First-principles data

* SiGe (Pmma): DFT (LDA) lattice parameter a 3.896 Å, unit cell dimension b 3.901 Å, c 5.499 Å, calculated density 4.002 g/cm³, average nearest-neighbor distance 2.369 Å
* Ga1 In1 P1 Sb1 (#156), -1% biaxial strain parallel to (0001): DFT-PBE lattice parameter a 4.230 Å, c 7.202 Å, calculated density 5.018 g/cm³, average nearest-neighbor distance 2.582 Å, smallest first-neighbour distance of antimony 2.699 Å, longest Sb–neighbour distance in the first coordination sphere 2.757 Å
* monoclinic Na2CO3: DFT-r2SCAN lattice parameter a 8.797 Å, unit cell dimension b 5.278 Å, c 5.925 Å, calculated density 2.629 g/cm³, average nearest-neighbor distance 1.661 Å, lattice angle β of the conventional cell 103.3 degrees [measured: a = 8.905, b = 5.237, c = 6.045 Å (on the paper's own axes), density 2.533 g/cm³ (monoclinic, 293 K)]
* Ni4 Pt1 Zn5 (#12): DFT-PBEsol lattice parameter a 7.660 Å, unit cell dimension b 3.805 Å, c 8.332 Å, calculated density 10.41 g/cm³, average nearest-neighbor distance 2.476 Å, lattice angle β of the conventional cell 96.22 degrees
* C5 Lu3 V3 (#194): DFT-PBE lattice parameter a 3.449 Å, c 28.17 Å
* Hf1 O2 (#29): DFT-PBE lattice parameter a 5.288 Å, unit cell dimension b 5.069 Å, c 5.100 Å, calculated density 10.23 g/cm³, average nearest-neighbor distance 2.076 Å, smallest first-neighbour distance of hafnium 2.048 Å [measured: Hf1 O2 (tetragonal, P42/nmc): density 10.1 g/cm³]
* Al1 Ga1 In2 O6 (#146), +0.8% biaxial strain parallel to (0001): DFT-PBE lattice parameter a 5.333 Å, c 13.85 Å, calculated density 6.168 g/cm³, average nearest-neighbor distance 2.004 Å, smallest first-neighbour distance of aluminum 1.958 Å, longest Al–neighbour distance in the first coordination sphere 1.988 Å
* Gd3Pt4Ge4 (I-43m): PBE+U lattice parameter a 7.747 Å
* anatase (TiO2), uniaxially strained by -2% along [110]: DFT-PBEsol lattice parameter a 3.743 Å, c 9.641 Å, calculated density 3.929 g/cm³, average nearest-neighbor distance 1.919 Å, smallest first-neighbour distance of oxygen 1.919 Å, longest O–neighbour distance in the first coordination sphere 1.988 Å [measured: unstrained TiO2 (anatase, I41/amd): a = 3.782, c = 9.502 Å (single crystal, diffraction), density 3.84 g/cm³ (specific gravity)]
* Al1 Bi2 Li1 Pb1 (#47): DFT (LDA) lattice parameter a 3.432 Å, unit cell dimension b 4.673 Å, c 9.280 Å, calculated density 7.352 g/cm³, average nearest-neighbor distance 2.877 Å, smallest first-neighbour distance of lead 2.899 Å
* C1 Hf2 N1 Zr1 (#160): DFT-r2SCAN lattice parameter a 3.274 Å, c 23.77 Å, calculated density 10.70 g/cm³, average nearest-neighbor distance 2.235 Å
* Co1 Ni1 Si2 (#25), uniaxially strained by -0.5% along [001]: DFT-PBEsol lattice parameter a 2.870 Å, unit cell dimension b 3.295 Å, c 4.682 Å, calculated density 6.517 g/cm³, average nearest-neighbor distance 2.333 Å, smallest first-neighbour distance of cobalt 2.326 Å
* Cd1 In8 Ni1 (#21): DFT-PBEsol lattice parameter a 6.670 Å, unit cell dimension b 11.09 Å, c 6.434 Å, calculated density 7.604 g/cm³, average nearest-neighbor distance 2.683 Å
* Si4C (Cm), -0.5% biaxial strain in the (0001) plane: DFT-r2SCAN lattice parameter a 6.086 Å, unit cell dimension b 3.511 Å, c 14.93 Å, calculated density 2.613 g/cm³, average nearest-neighbor distance 2.090 Å, smallest first-neighbour distance of carbon 1.885 Å
* Ce1 F6 Tl3 (#225), P = 2 GPa: DFT-PBEsol lattice parameter a 9.486 Å, calculated density 6.749 g/cm³, average nearest-neighbor distance 2.470 Å, smallest first-neighbour distance of cerium 2.207 Å, longest Ce–neighbour distance in the first coordination sphere 2.207 Å, volumetric strain -5.294 %
* Ga1 In1 O6 Zn3 (#160), uniaxially strained by +3% along [0001]: DFT-PBE lattice parameter a 3.311 Å, c 43.31 Å, calculated density 5.776 g/cm³, average nearest-neighbor distance 2.020 Å, smallest first-neighbour distance of oxygen 1.911 Å, longest O–neighbour distance in the first coordination sphere 2.223 Å